Simulation summary

ferric bromide (space group No. 148), at 0.5 GPa / HISS / calculated minimum direct band gap: 3.166 eV / highest spin magnetic moment among all atomic sites: 4.145 μB; vs observed: FeBr3 (R-3) at ambient pressure: ordered moment 4.9 μB (single crystal, for Fe, 4.8 K, single-crystal neutron diffraction)
Au2CuIn intermetallic (space group No. 225) / PET-MAD-S 1.6 (machine-learned potential) / cell volume per atom: 16.9 Å³ per atom
OsCo5Ga6 (space group Immm) / DFT-r2SCAN / enthalpy of formation: -0.17 eV/atom
YHfNO2 (space group I212121), at 20 GPa / DFT-HSE06 / calculated energy gap: 3.78 eV
gallium aluminum indium nitride Ga4AlInN6 (space group No. 65), -1.6% [001] uniaxial strain / GW (G0W0@r2SCAN) / calculated minimum direct band gap: 2.400 eV
CoInSn intermetallic (space group No. 216) / DFT-r2SCAN / near-Fermi-level density of states (DOS, window half-width ≈ 0.2 eV): 0.713 states/eV per atom / average Fermi velocity: 5.891 10⁵ m/s / G_H: 47.18 GPa / Young's modulus (Voigt–Reuss–Hill average): 123.2 GPa / elastic constant C11: 176.6 GPa / elastic constant C12: 69.87 GPa
V6WPd (space group I4/mmm) / DFT-r2SCAN / elastic constant C33: 344.0 GPa / elastic constant C44: 71.05 GPa / Poisson's ratio ν_H in the Hill approximation: 0.332 / polycrystalline longitudinal sound velocity: 6.025 km s⁻¹ / S-wave velocity of the polycrystalline material: 3.022 km s⁻¹ / elastic Debye temperature θ_D: 422.1 K
magnesium tin oxide Mg6SnO8 (space group No. 225) / MS0 (remark: doubtful: the pseudopotential, basis or grid may have caused an error) / CBM effective mass: 0.35 m_e